Q: What does r²SCAN give for MgCuGaSe3 [Cm, monoclinic] (remark: without LO-TO splitting)?
A: The highest optical phonon frequency at Γ is 301 cm-1.

Task: estimate the BEEF-vdW result for Hg2SeTe [P3m1, trigonal] (remark: without LO-TO splitting).
Answer: highest optical phonon frequency at Γ 150 cm-1

Task: estimate the SevenNet-l3i5 (machine-learned potential) result for CaRu3B2 [P6/mmm, hexagonal] (remark: without LO-TO splitting).
Answer: highest optical phonon frequency at Γ 670 cm-1

Task: estimate the PBEsol result for In5AlN3P3 [P3m1, trigonal] (remark: without LO-TO splitting).
Answer: highest optical phonon frequency at Γ 676 cm-1

Task: estimate the r²SCAN result for HfRuNiAl [F-43m, cubic] (remark: without LO-TO splitting).
Answer: highest optical phonon frequency at Γ 285 cm-1

Q: What does MACE-MPA-0 (machine-learned potential) give for LaLu2NO2 [P-3m1, trigonal] (remark: without LO-TO splitting)?
A: The highest optical phonon frequency at Γ is 504 cm-1.

Task: estimate the HSE06 result for NiCu2Sn2 [P-6m2] (on the lattice of PdCu2Sn2) (remark: without LO-TO splitting).
Answer: highest optical phonon frequency at Γ 187 cm-1

Q: What does PBEsol give for Al4AsSb3 [I-42m, tetragonal] (remark: without LO-TO splitting)?
A: The highest optical phonon frequency at Γ is 347 cm-1.

Q: What does PBEsol give for WAs2 [C2/m, monoclinic] (-1% equibiaxial strain in (001)) (remark: without LO-TO splitting)?
A: The highest optical phonon frequency at Γ is 309 cm-1.

Q: What does PET-OMAD-S (machine-learned potential) give for CdAl2O4 [P-42m, tetragonal] (remark: without LO-TO splitting)?
A: The highest optical phonon frequency at Γ is 720 cm-1.

Task: estimate the SG4 result for L12 HfPt3 [Pm-3m, cubic] (-2.25% equibiaxial strain in (001)) (remark: without LO-TO splitting).
Answer: highest optical phonon frequency at Γ 187 cm-1

Q: What does rVV10 give for N [P63/mmc, hexagonal] (external pressure of 1 GPa) (remark: without LO-TO splitting)?
A: The highest optical phonon frequency at Γ is 2418 cm-1.
Experimentally, N2 (Pa-3) at ambient pressure has a highest zone-centre phonon of 2328 cm⁻¹ (Raman).

Task: estimate the PET-OMat-S (machine-learned potential) result for TiMnCoSn [F-43m, cubic] (+3% equibiaxial strain in (001)) (remark: without LO-TO splitting).
Answer: highest optical phonon frequency at Γ 246 cm-1

Q: What does PET-MAD-S 1.6 (machine-learned potential) give for Ga6AlBi7 [R3m, rhombohedral] (remark: without LO-TO splitting)?
A: The highest optical phonon frequency at Γ is 291 cm-1.

Task: estimate the PET-OMat-S (machine-learned potential) result for Mg2GeSiSb4 [I-4] (remark: without LO-TO splitting).
Answer: highest optical phonon frequency at Γ 318 cm-1

Q: What does SevenNet-0 (machine-learned potential) give for Ga2Al2P3N [P3m1, trigonal] (remark: without LO-TO splitting)?
A: The highest optical phonon frequency at Γ is 623 cm-1.

Q: What does r²SCAN give for TaPt [P4/nmm, tetragonal] (remark: without LO-TO splitting)?
A: The highest optical phonon frequency at Γ is 183 cm-1.

Q: What does PBEsol give for FrCoF6 [R-3, rhombohedral] (in the FrRhF6 lattice) (remark: without LO-TO splitting)?
A: The highest optical phonon frequency at Γ is 654 cm-1.

Task: estimate the PBEsol result for MoCo2 [Immm, orthorhombic] (+1% equibiaxial strain in (001)) (remark: without LO-TO splitting).
Answer: highest optical phonon frequency at Γ 242 cm-1

Q: What does SCC-DFTB (tight binding) give for BC8 Si (+1% equibiaxial strain in (110)) (remark: without LO-TO splitting)?
A: The highest optical phonon frequency at Γ is 461 cm-1.
In the lab, unstrained Si (diamond, Fd-3m) shows a highest zone-centre phonon of 520.2 cm⁻¹ (single crystal, 298 K, Raman scattering).

Task: estimate the HSE06 result for Rh2ZnIn [P4/mmm] (remark: without LO-TO splitting).
Answer: highest optical phonon frequency at Γ 212 cm-1

Task: estimate the PBEsol result for HfAg2In [P2/m] (remark: without LO-TO splitting).
Answer: highest optical phonon frequency at Γ 178 cm-1

Q: What does r²SCAN give for Ba2AgO2I [R-3m, rhombohedral] (remark: without LO-TO splitting)?
A: The highest optical phonon frequency at Γ is 535 cm-1.

Q: What does LDA give for In2Te [C2/m, monoclinic] (remark: doubtful; without LO-TO splitting)?
A: The highest optical phonon frequency at Γ is 116 cm-1.

Task: estimate the r2SCAN+D3(BJ) result for MgSe [P42/mnm] (remark: without LO-TO splitting).
Answer: highest optical phonon frequency at Γ 321 cm-1

Q: What does PBEsol give for SrSn2Sb2 [R-3m, rhombohedral] (remark: without LO-TO splitting)?
A: The highest optical phonon frequency at Γ is 159 cm-1.

Task: estimate the r²SCAN result for ZrS2 [Fd-3m, cubic] (remark: without LO-TO splitting).
Answer: highest optical phonon frequency at Γ 330 cm-1
In the lab, ZrS2 (P-3m1) shows a highest zone-centre phonon of 335 cm⁻¹ (Raman at room temperature).

Q: What does GFN1-xTB (tight binding) give for Al4PAs2Sb [R3m, rhombohedral] (remark: without LO-TO splitting)?
A: The highest optical phonon frequency at Γ is 456 cm-1.

Q: What does HSE06 give for Sr4GeS5 [I4, tetragonal] (external pressure of 4 GPa) (remark: without LO-TO splitting)?
A: The highest optical phonon frequency at Γ is 270 cm-1.

Q: What does PBEsol give for TaRuCoZn [F-43m, cubic] (remark: without LO-TO splitting)?
A: The highest optical phonon frequency at Γ is 237 cm-1.

Task: estimate the Stillinger-Weber (force field) result for CdZn4S5 [R3m] (on the lattice of CdZn4Se5) (remark: without LO-TO splitting).
Answer: highest optical phonon frequency at Γ 405 cm-1

Q: What does HSE06 give for Ag7Sn [Fm-3m, cubic] (remark: without LO-TO splitting)?
A: The highest optical phonon frequency at Γ is 158 cm-1.